EAM (force field) predicts that TiNi₅ in Cmmm has an atomic volume of 11.7 Å³ per atom.

PBEsol predicts that ordered Mg₀.₆Zn₀.₄S in C2/m has an atomic volume of 16.8 Å³ per atom.

MACE-MPA-0 (machine-learned potential) gives A15 Ta₃Au an atomic volume of 17.4 Å³ per atom. As measured, it has a volume of 17.78 Å³/atom (diffraction).

r²SCAN+D3(BJ) gives Li₂O in Fm-3m an atomic volume of 7.7 Å³ per atom. Measurements on Li2O (Fm-3m) find a volume of 8.26 Å³/atom (diffraction).

LDA gives NbHfC in P3m1 an atomic volume of 14.4 Å³ per atom.

r²SCAN+rVV10 predicts that TaNiCo₄ in F-43m has an atomic volume of 11.8 Å³ per atom.

HSE06 gives K₂CaCl₄ in C2/m an atomic volume of 29.9 Å³ per atom.

WC predicts that CuBiO₄ in I-4 has an atomic volume of 14.0 Å³ per atom.

r2SCAN gives C3GeSi6 in R3m an atomic volume of 14.0 Å³ per atom.

rMS-RPBEl predicts that ScInAl₂O₆ in P-3m1 (under 4 GPa) has an atomic volume of 10.7 Å³ per atom.

LDA gives PSeCl in P21/m an atomic volume of 21.4 Å³ per atom.

r2SCAN predicts that NiAs-type ScTe (uniaxial strain ε = +2% along [1-100]) has an atomic volume of 25.9 Å³ per atom.

PET-OMat-S (machine-learned potential) gives Sc₂TiTe₄ in Cmmm an atomic volume of 27.9 Å³ per atom.

BEEF-vdW predicts that ZnAlPSe in R3m has an atomic volume of 22.2 Å³ per atom.

WC predicts that Li₂PbGeSe₂S₂ in Fmm2 has an atomic volume of 21.9 Å³ per atom.

rev-vdW-DF2 predicts that Pb₃MgGeTe₅ in R3m (remark: doubtful: the cell isn't fully relaxed) has an atomic volume of 32.6 Å³ per atom.